PET-MAD-S 1.6 (machine-learned potential) predicts that CaBeSi$_2$As$_4$ in #82 (remark: without LO-TO splitting) has an ω$_{max}$(Γ) of 407 cm⁻¹.
HSE gives Cs2NaFeCl6 double perovskite in Fm-3m (+2.25% shear strain between [001] and [110]) (remark: without LO-TO splitting) an ω$_{max}$(Γ) of 286 cm⁻¹. In the lab, unstrained Cs2NaFeCl6 (Fm-3m) shows a highest zone-centre phonon of 299.7 cm⁻¹ (single crystal, 110 K, polarised Raman scattering).